First-principles data

Cd5Hg2Te7 in No. 160 by PET-OMat-S (machine-learned potential) (remark: without LO-TO splitting) → top zone-centre optical mode 145 cm-1
Pt3PdCo4 in No. 99, FM state by DFT (r2SCAN) → calculated bandgap energy 0.00 eV
In3GaN3Sb in No. 156 by HSEsol → D(E) averaged from about 0.2 eV below to about 0.2 eV above EF 0.141 states/eV per atom
Y3Pd2In3 in No. 189, -2.4% biaxial strain in (0001), no Poisson relaxation by DFT (r2SCAN) → mean nearest-neighbour distance 2.919 Å, distance from yttrium to the closest atom in its first coordination shell 2.902 Å, longest center-to-vertex distance in the Y coordination polyhedron 2.902 Å
Co4IrNiAl2 in No. 65 by PBEsol+SOC → magnetic moment per atom 0.35 Bohr magnetons per atom
HfTi2GeO8 in No. 65, constrained to the HfSn2GeO8 lattice by HSE06+BSE → binding energy Eb of the lowest-energy direct exciton 0.470 eV, BSE refractive index at 589 nm 2.428
Pr2Hf2O5S2 in No. 139 by DFT (PBEsol) → mass density 7.057 g/cm³, mean nearest-neighbour distance 2.257 Å, lattice constant a 3.947 Å, cell length c 23.65 Å, ⟨d⟩ from the Hf site to its 5 NNs 2.025 Å
Pd3Ni2AgIn2 in No. 160 by optPBE-vdW → D(E) averaged from about 0.2 eV below to about 0.2 eV above EF 0.568 states/eV per atom
Ta9Cu in No. 65 by GAM → atomic volume 17.9 A^3/atom
murdochite-type Mg6MnO8, uniaxial strain ∥ [001]: -1% by DFT (r2SCAN) → magnetic moment per atom 0.20 Bohr magnetons per atom
Ga2TeSe in No. 186 by PET-MAD-S 1.6+D3(BJ) (machine-learned potential) → C44 9.47 GPa, Hill-averaged Poisson ratio 0.243
KBe2BO3F2 in No. 155, C2 before optimization by DFT (PBEsol) → energy relative to the R-3c phase 0.00 meV atom⁻¹
NiGe in P63/mmc by AM05 → atomic volume 13.5 A^3/atom [experimental value: NiGe (Pnma): volume 13.40 Å³/atom (diffraction)]
HfSn2SSe5 in No. 156 by TASK → calculated Eg^dir 1.787 eV
IrWO4 in No. 109, uniaxial strain ∥ [100]: +0.8% by vdW-DF-cx → calculated bandgap energy 0.00 eV
Cs2UO2I4 in C2/m by BEEF-vdW → lowest zone-center optical phonon frequency (negative if imaginary) 21.71 cm-1
Rb3ClBr2 in P-3m1 by HSEsol+SOC → C33 21.09 GPa, C44 11.92 GPa, Hill-averaged Poisson ratio 0.284, polycrystalline P-wave velocity 2.779 km s⁻¹, transverse wave speed cT in a polycrystalline solid 1.527 km s⁻¹, Debye temperature from elastic wave velocities 150.3 K
MgHgS2 in No. 156 by DFT (LDA) → formation energy from the elements -0.95 eV per atom
Y2BiTe in No. 74 by SevenNet-0 (machine-learned potential) → formation energy from the elements -1.16 eV per atom
Ti2MoRuN4 in P-6m2 by LAK → D(E) averaged from about 0.2 eV below to about 0.2 eV above EF 0.535 states/eV per atom
In2Si2P3Br3, 2D sheet by WC (remark: doubtful) → EA 4.20 eV
Ti3Se4 in No. 12 by DFT (PBEsol) → D(E) averaged from about 0.2 eV below to about 0.2 eV above EF 0.843 states/eV per atom, spin polarization near EF 7.81 %
chalcopyrite CuAlS2 in No. 122, +1% (110) biaxial strain by hybrid DFT (HSE06) → absorption edge at α = 10 μm⁻¹ 4.125 eV, reflectance R at λ = 589 nm 17.81 %, refractive index at 589 nm 2.460, extinction coefficient at 589 nm 0.000, refractive index at 193 nm 2.337, extinction coefficient at 193 nm 0.984 [experimental value: unstrained CuAlS2 (chalcopyrite, I-42d): refractive index 2.4]
Zr2TiWN4 in No. 12, -1.5% (100) biaxial strain by PET-OMat-S (machine-learned potential) → strain energy Es 6.074 meV atom⁻¹, ⟨σ∥⟩ (tension positive) -5.879 GPa
MAX-phase Zr2InN, shear strain of +6.75% between the [0001] and [1-100] directions by DFT (PBEsol) → D(E) averaged from about 0.2 eV below to about 0.2 eV above EF 0.415 states/eV per atom, strain energy Es 22.15 meV atom⁻¹, shear stress σs 5.945 GPa
Ag2PtF6 in No. 164 by DFT (PBEsol) → calculated bandgap energy 1.70 eV
GaSc2N3 in No. 44 by DFT (r2SCAN) → mass density 4.137 g/cm³, mean nearest-neighbour distance 2.019 Å, lattice constant a 3.361 Å, lattice parameter b 10.13 Å, cell length c 4.756 Å, ⟨d⟩ from the Sc site to its 4 NNs 2.098 Å
TlGaSeTe in No. 187, -1.5% (0001) biaxial strain by r²SCAN+D3(BJ) → lattice constant a 4.008 Å, cell length c 17.09 Å, mass density 6.712 g/cm³, mean nearest-neighbour distance 2.656 Å, distance from gallium to the closest atom in its first coordination shell 2.442 Å, longest center-to-vertex distance in the Ga coordination polyhedron 2.536 Å
C10H4F2O2Se in No. 62 by r²SCAN+rVV10 (remark: doubtful: it includes the strain energy of another functional's geometry) → formation energy from the elements -0.27 eV per atom
Ba2ScBiSn2O9 in No. 65 by mTASK → median optical excitation energy 8.590 eV
AlBiO3 in No. 12 by AM05 → electron effective mass m* 0.75 m0
In5SnSb2AsTe in No. 1, +3% biaxial strain in (001), no Poisson relaxation by hybrid DFT (HSE06) → calculated bandgap energy 0.00 eV